## MnVNP in Cc, -0.8% biaxial strain in the (001) plane
r2SCAN meta-GGA results
remark: doubtful: the average over energy may be far from the value at the Fermi level itself, and can even change the other way
density of electronic states g(E) within roughly 0.4 eV on either side of the Fermi level: 0.708 states/eV per atom

## monoclinic W2NbTa in P2/m, No. 10, -3% uniaxial strain along [100]
DFT (PBEsol) results
maximum distance from Ta to its first-shell neighbors: 2.795 Å
mean lateral strain ε_lat: 1.080 %

## orthorhombic Se in Pbam, No. 55
PBE+D3(BJ) results
ρ: 5.946 g/cm3
mean nearest-neighbour distance: 2.614 Å
cell parameter a: 3.987 Å
length of lattice vector b: 7.965 Å
cell length c: 2.778 Å
shortest interatomic distance involving Se: 2.614 Å
lab value: Se (phase not stated): density = 4.81 g/cm³ (printed as specific gravity)

## monoclinic Cu4ClI3 in Cm, No. 8, +5.4% shear strain between [001] and [010]
DFT (PBEsol) results
average electron effective mass: 0.18 m₀

## Au2CuSn3 in P-3m1
DFT (PBE) results
density of electronic states g(E) within roughly 0.4 eV on either side of the Fermi level: 0.343 states/eV per atom

## cubic LiF in F-43m, No. 216, at 6 GPa
GW (G0W0@PBE) results
calculated lowest direct band-gap energy E_dir: 12.66 eV
lab value: LiF (Fm-3m) at ambient pressure: band gap = 13.6 eV (direct, at zone centre)

## Al4HfTiC5 in R3m
revTPSS results
density of electronic states g(E) within roughly 0.4 eV on either side of the Fermi level: 0.168 states/eV per atom

## w-BAs, -1.2% biaxial strain in the (0001) plane
DFT (PBEsol) results
V/N: 13.3 Å^3/atom
lab value: unstrained BAs (F-43m): volume = 13.63 Å³/atom (diffraction)

## HfTiRu2O8 in P2/m, +2.4% uniaxial strain along [100]
r2SCAN meta-GGA results
V/N: 11.1 Å^3/atom

## zinc blende GaAs in F-43m, No. 216, +1.5% biaxial strain in the (001) plane
PET-OMat-S (machine-learned potential) results
V/N: 24.2 Å^3/atom
lab value: unstrained GaAs (F-43m): volume = 22.59 Å³/atom (diffraction)

## CuClBr, two-dimensional (2D) nanosheet
DFT (PBEsol) results
magnetic moment: 0.33 μ_B/atom

## monoclinic Zn2Cd2S3Se in Pm, No. 6
PET-OMAD-S+D3(BJ) (machine-learned potential) results
formation energy per atom: -0.67 eV/atom

## MoSSe, two-dimensional (2D) nanosheet, +1.2% uniaxial strain along a shortest lattice vector
PET-OMAD-S (machine-learned potential) results
lowest optical-branch frequency at the BZ center (negative for an imaginary mode): 201.5 1/cm

## monoclinic TiSiC2 in Cm, No. 8, at 6 GPa
TPSS results
average electron effective mass: 1.52 m₀

## orthorhombic Fe2Er3Ge3 in Cmcm, No. 63
DFT (PBE) results
cell parameter a: 4.157 Å
length of lattice vector b: 10.59 Å
cell length c: 13.76 Å

## trigonal SnGeS4 in P-3m1, No. 164, on the lattice of SnGeSe4
r2SCAN+rVV10 results
mean nearest-neighbour distance: 2.551 Å
average nearest-neighbor distance at the 3-coordinate S site: 2.551 Å